## NiSc2Si [P21/m, No. 11]
DFT (r2SCAN) results
density: 4.19 g/cm³
energy above competing phases: 33 meV/atom
cohesive energy: 5.05 eV/atom
states at Fermi level: 0.19 per eV per atom

## MgV2O4 [I41/a]
r²SCAN+U results
formation energy: -2.7 eV/atom

## VHfO4 [C2/m, No. 12]
DFT (r2SCAN) results
remark: the magnetic order is undecided
largest atomic moment: 0.72 μB
magnetisation: 0.00 T
lead of parallel spins over the best other order: 0.0 meV per magnetic atom

## MoLiS2 [P-1, No. 2]
r²SCAN+rVV10 results
shear modulus: 60 GPa
Young's modulus: 147 GPa

## MgAgSb [F-43m]
DFT (r2SCAN) results
shear modulus: 21 GPa
Young's modulus: 57 GPa
measured: MgAgSb (I-4c2): Young's modulus = 55 GPa (polycrystal, nanostructure, indentation)

## PbCrO4B [Pnma, No. 62]
hybrid DFT (HSE06) results
formation energy: -2.1 eV/atom

## BaTe3 [P-421m, No. 113]
r²SCAN+rVV10 results
magnetic moment: 0.0 μB/atom

## Sc2Se2S [C2/m, No. 12]
DFT (r2SCAN) results
volume: 23 Å³/atom

## Na3BeH5 [I4/mcm]
the RPA on a reaction (on r²SCAN's orbitals, with some energies from r²SCAN+rVV10) results
remark: from its rivals
mean energy to give off all its H2 by the RPA: 1.18 eV per molecule

## Cs2NaYCl6 [Fm-3m], (110) surface
r²SCAN+rVV10 results
surface energy: 0.3 J/m2

## NaIrS2O8 [C2/m, No. 12]
r²SCAN+rVV10 results
volume: 12 Å³/atom

## Mo7Ta (0 1 0) [Immm, No. 71]
DFT (r2SCAN) results
work function: 4.5 eV

## TiV2O6 [P42/mnm]
r²SCAN+U results
bulk modulus: 254 GPa

## PtTc3 [P63/mmc, No. 194]
DFT (r2SCAN) results
theoretical band gap: 0.0 eV

## IrSbS [Pca21]
DFT (r2SCAN) results
electronic permittivity by r2SCAN: 14.24

## CoPtO2 [R-3m]
derived from the RPA on the volume (on r²SCAN's orbitals) results
density by the RPA: 11.46 g/cm³

## FeGa [R-3m]
DFT (r2SCAN) results
volume: 13 Å³/atom
measured: volume = 13.33 Å³/atom (diffraction)

## Ga2Mn5Si [I4/mmm, No. 139]
DFT (r2SCAN) results
remark: the magnetic order is undecided
largest atomic moment: 3.53 μB
magnetisation: 0.76 T
size of the spin polarisation at Fermi level: 20 %
lead of parallel spins over the best other order: -59 meV per magnetic atom

## CoCr9B6 [I4/m, No. 87]
DFT (r2SCAN) results
shear modulus: 192 GPa
Young's modulus: 439 GPa

## Ga2MgGeN4 [I-42m, No. 121]
DFT (r2SCAN) results
bulk modulus: 181 GPa

## AlTc2Ti3 [P4/mmm, No. 123]
DFT (r2SCAN) results
formation energy: -0.6 eV/atom

## orthorhombic perovskite ScYO3 (1 0 2)
DFT (r2SCAN) results
surface energy: 1.6 J/m2

## Hf2NiN2 [P-3m1, No. 164]
DFT (r2SCAN) results
formation energy: -1.0 eV/atom

## CdCa3O4 (2 0 1) [Cmmm, No. 65]
DFT (r2SCAN) results
surface energy: 0.8 J/m2

## SbSiTe3 [R-3]
AFQMC on cohesion (with the RPA's size correction) results
cohesive energy by AFQMC: 3.07 eV per atom
share of the cohesive energy that comes from correlation: 67 %

## Rh2Te3 [R-3c]
DFT (r2SCAN) results
density: 8.44 g/cm³
energy above competing phases: 9 meV/atom
cohesive energy: 3.96 eV/atom
states at Fermi level: 0.30 per eV per atom

## pyrochlore V2Ho2O7
DFT (r2SCAN) results
formation energy: -3.3 eV/atom

## BaCaMgP2 [Cmc21]
hybrid DFT (HSE06) results
theoretical band gap: 1.4 eV

## Th2N2Te [I4/mmm, No. 139]
hybrid DFT (HSE06) results
theoretical least direct gap: 2.38 eV

## CoTiZr [Imma, No. 74]
DFT (r2SCAN) results
density: 6.80 g/cm³
energy above competing phases: 62 meV/atom
cohesive energy: 5.24 eV/atom
states at Fermi level: 0.71 per eV per atom

## InGeO3 [P-31m, No. 162]
DFT (r2SCAN) results
volume: 15 Å³/atom

## Gd3FeO6 [Cmc21]
hybrid DFT (HSE06) results
Young's modulus in HSE06: 160 GPa
shear modulus: 60.9 GPa
bulk modulus: 140 GPa
shear modulus of the softest plane and direction: 45.3 GPa